Calculated properties

SevenNet-l3i5 (machine-learned potential) gives GeO4Sn in Cmmm (at a pressure of 5 GPa) a lowest zone-center optical phonon frequency (negative if imaginary) of 104.5 cm-1.
MACE-MPA-0 (machine-learned potential) gives CdNSbSi in P3m1 (under uniaxial strain of +1.5% in the [1-100] direction) (remark: without LO-TO splitting) a top zone-centre optical mode of 785 cm-1.
MS2 predicts that Hf2CoNi2Si4 in Imm2 has a DOS within ~0.2 eV of E_F of 0.634 states/eV per atom.
WC gives Al6BGaP8 in P-42m a theoretical E_g^dir of 1.290 eV.
DFT (PBEsol) gives AlInN2 in P3m1 ([0001] axis strained by +1.5%, remaining dimensions unchanged) an average nearest-neighbor distance of 1.964 angstrom, a minimum first-shell coordination distance d_min of In of 2.102 angstrom and a longest In–X distance (X = first-shell neighbor) of 2.193 angstrom.
GW (G0W0@PBE) predicts that WZ InP (under uniaxial strain of +2% in the [0001] direction) has a theoretical bandgap of 1.0 eV. As measured, InP (P63mc) has a band gap of 1.42 eV (nanostructure, 300 K, photoluminescence).
r2SCAN meta-GGA gives Cu2Th in P6/mmm a DOS within ~0.2 eV of E_F of 0.663 states/eV per atom and an avg. Fermi velocity v_F of 4.297 10⁵ m/s.
PET-OMat-S (machine-learned potential) gives BaNCTeCl in P21/m (-1.2% biaxial strain in the (100) plane) a cell volume per atom of 28 Å³ per atom.
HSE06 hybrid DFT predicts that F6K2Pt in P-3m1 has a theoretical E_g^dir of 4.705 eV.
PET-OMat-S (machine-learned potential) predicts that FeMnPdPt in Pmm2 (remark: not the ground state) has a lowest zone-center optical phonon frequency (negative if imaginary) of 98.18 cm-1.
HSE06 hybrid DFT predicts that Mo2S5Se3W2 in P3m1 (+1.2% biaxial strain parallel to (0001)) has a theoretical E_g^dir of 1.117 eV.
DFT (PBE) gives Co2Si6Zr in I4/mmm a ρ_calc of 4.686 g/cc, an average nearest-neighbor distance of 2.375 angstrom, a lattice parameter a of 3.671 angstrom, a c lattice constant of 19.86 angstrom and a mean bond length between the Zr site and its 8 nearest neighbours of 2.809 angstrom.
DFT (PBEsol) predicts that cadmoselite (CdSe) (under uniaxial strain of +3% in the [0001] direction) has a lattice parameter a of 4.256 angstrom, a c lattice constant of 7.223 angstrom, a ρ_calc of 5.610 g/cc, an average nearest-neighbor distance of 2.636 angstrom, a minimum first-shell coordination distance d_min of Se of 2.636 angstrom and a longest Se–X distance (X = first-shell neighbor) of 2.657 angstrom. Experiment gives unstrained CdSe (P63mc) a = 6.05 Å. Experiment gives unstrained CdSe (wurtzite, P63mc) a density of 5.63 g/cm³.
DFT (PBEsol) gives A15 Mo3Al in Pm-3n (+2.4% biaxial strain in the (001) plane, other dimensions held) a DOS within ~0.2 eV of E_F of 0.475 states/eV per atom, a strain energy E_s of 28.61 meV atom⁻¹ and a mean in-plane stress σ_∥ (positive = tensile) of 12.31 GPa.
DFT (PBEsol) predicts that Li2NbOsS6 in R-3 (at 2 GPa) has a cell volume per atom of 17 Å³ per atom.
r2SCAN meta-GGA predicts that MoNbSi8W2 in Cmmm (+3% biaxial strain parallel to (100)) has a longest Si–X distance (X = first-shell neighbor) of 2.739 angstrom and an ε_⊥ (normal to the (100) plane) of -0.913 %.
DFT-LDA predicts that LaNb2O8Sc in C2 (at the lattice parameters of LaYNb2O8) has an average nearest-neighbor distance of 1.959 angstrom and a mean bond length between the Sc site and its 8 nearest neighbours of 2.308 angstrom.
PET-OMat-S (machine-learned potential) gives Hg5S3Te2 in R3m a bulk elastic modulus of 40 GPa.
GFN1-xTB (tight binding) predicts that an isolated sheet of Mo2S6W has a m_e* of 0.48 m_e.
DFT-LDA predicts that Se2Ta in P6_3/mmc has a DOS within ~0.2 eV of E_F of 0.835 states/eV per atom.
r2SCAN meta-GGA gives tetragonal AsFe2 (+1.5% biaxial strain parallel to (001)) a theoretical bandgap of 0.0 eV. In experiments on unstrained AsFe2 (P4/nmm), the band gap is 0 eV (metallic, no gap).
r²SCAN+rVV10 gives Li5Cl4Br in I4/mmm (at 12 GPa) a harmonic average of the effective mass of holes over crystal directions of 0.792 m_e.
rVV10 predicts that rock-salt PbTe in Fm-3m has a bulk elastic modulus of 40 GPa. Measurements on it find a bulk modulus of 40.9 GPa (cubic, 302 K).
HSEsol gives Sb4SeTe5 in Cm (at a pressure of 1 GPa) a theoretical E_g^dir of 0.354 eV.
DFT (PBE) gives Hf2KLaO6 in Amm2 a theoretical bandgap of 3.5 eV.
PET-OMat-S (machine-learned potential) predicts that MnTe3Zn2 in Cm has a formation energy from the elements of -0.4 eV/atom.
DFT (PBE) gives CdCr2S4 thiospinel (-1% biaxial strain parallel to (001)) a lowest zone-center optical phonon frequency (negative if imaginary) of 92.10 cm-1.
PBE0@PBE gives an isolated sheet of CGe2O2 (-3% in-plane biaxial strain) an ionization potential of 8.8 eV.
DFT-LDA gives α-BMo a DOS within ~0.2 eV of E_F of 0.335 states/eV per atom.
DFT (PBEsol) gives Mg4Se3Te in P3m1 (under uniaxial strain of -0.8% in the [1-100] direction) a mean transverse strain ε_trans of 0.291 %.
PET-OMat-S (machine-learned potential) gives Zn in Fmmm (remark: doubtful: it relaxed to a cell whose proportions differ from the given one's by over 8%) a cell volume per atom of 15 Å³ per atom. Experiment gives Zn (P63/mmc) a volume of 15.21 Å³/atom (diffraction).
DFT (PBEsol) gives O6PbSr2Zr in P4/mmm (at a pressure of 3 GPa) a theoretical bandgap of 0.9 eV.